Calculated properties

orthorhombic PtIr intermetallic in Pmmn | r2SCAN | density: 21.72 g/cm³ | mean distance to the nearest neighbour: 2.690 Å | lattice constant a: 2.760 Å | lattice constant b: 3.882 Å | lattice constant c: 5.527 Å | mean distance from the Ir site to its 12 nearest neighbours: 2.744 Å
tetragonal Sc2AuIn intermetallic in P4/mmm, under 2 GPa pressure | HSE06 (remark: doubtful) | mean Fermi velocity: 6.171 10⁵ m/s
SiP in C2/m, +1.5% uniaxial strain along [010] | LC-ωPBE | calculated smallest direct gap: 5.801 eV; vs measured: unstrained SiP (Cmc21): band gap 1.71 eV
orthorhombic CaYZn4 intermetallic in Immm | HSE06 | density of states within about 0.2 eV of the Fermi level: 0.433 states/eV per atom
triclinic HgZn4Te3S2 in P1 | LDA | electron effective mass: 0.08 electron masses
hexagonal Zr6HfAl intermetallic in P-6m2, lattice fixed to that of Ti6HfAl | r2SCAN | mean distance to the nearest neighbour: 2.870 Å | mean distance from the Zr site to its 12 nearest neighbours: 2.930 Å
orthorhombic KNa2AuO2 (potassium sodium gold oxide) in Pnnm | PBEsol (remark: without LO-TO splitting) | highest zone-center phonon: 607 cm⁻¹
trigonal RbLiZnF6 (rubidium lithium zinc fluoride) in P312, lattice fixed to that of RbLiHgF6 | TASK | density of states within about 0.2 eV of the Fermi level: 1.310 states/eV per atom
tetragonal Fe4Ir intermetallic in I4/m, uniaxial strain ε = +3% along [110] | PBEsol+SOC | magnetic moment: 2.18 μB per atom
rhombohedral InGa3BAs5 in R3m | HSE03 | calculated band gap: 0.00 eV
wurtzite ZnS, uniaxial strain ε = +2.4% along [11-20] | HSE06 | calculated band gap: 3.21 eV; vs measured: unstrained ZnS (2H, P63mc): band gap 3.91 eV (2 K, gap at Gamma)
orthorhombic CaZnO2 (calcium zinc oxide) in Pnma | PBEsol | electron effective mass: 0.34 electron masses
Al2S3 in C2/m, -3% biaxial strain in the (001) plane | LDA | calculated smallest direct gap: 2.218 eV; vs measured: unstrained Al2S3 (P61): band gap 4.1 eV
cubic CaPt4Ag intermetallic in F-43m | PET-MAD-S 1.6 (machine-learned potential) | longitudinal speed of sound in a polycrystal: 4.162 km/s | transverse speed of sound in a polycrystal: 2.297 km/s | elastic Debye temperature: 291.6 K
tetragonal VRu2Zn intermetallic in P4/mmm, under 12 GPa pressure | r²SCAN+SOC | density of states within about 0.2 eV of the Fermi level: 0.601 states/eV per atom | mean Fermi velocity: 3.794 10⁵ m/s
orthorhombic Rb2PdO2 (rubidium palladium oxide) in Cmc21, lattice fixed to that of K2PdO2 | r²SCAN0 | calculated band gap: 4.36 eV
body-centered tetragonal ZnO | r2SCAN | lattice constant a: 5.513 Å | lattice constant c: 3.249 Å | density: 5.474 g/cm³ | mean distance to the nearest neighbour: 1.939 Å; vs measured: ZnO (P63mc): density 5.6 g/cm³ (pigment)
Ag5Cu3 in P4/mmm | HSE06 | lowest optical phonon at the zone centre (negative if imaginary): 48.42 cm⁻¹
tetragonal CsAgPo in P4/nmm, (001)-plane biaxial strain: +1% | PET-MAD-S 1.6 (machine-learned potential) | lowest optical phonon at the zone centre (negative if imaginary): 17.41 cm⁻¹
KHfF5 in Immm | PBEsol (remark: doubtful: two programs disagree under PBEsol) | volume: 19.8 Å³ per atom
rhombohedral Na2CaPbCl6 (sodium calcium lead chloride) in R3 | r2SCAN | lattice constant a: 7.077 Å | lattice constant c: 18.99 Å | density: 3.061 g/cm³ | mean distance to the nearest neighbour: 2.756 Å | mean distance from Na to its 6 nearest neighbours: 2.815 Å
TaNb3Pd4 in I4/mmm | r2SCAN | formation energy: -0.30 eV per atom
tetragonal SnGe4C in I-4m2, under 3 GPa pressure | HSE06 (remark: without LO-TO splitting) | highest zone-center phonon: 533 cm⁻¹
rhombohedral Nb2AlC (niobium aluminum carbide) in R3m | WC (remark: doubtful: it includes the strain energy of another functional's geometry) | formation energy: -0.58 eV per atom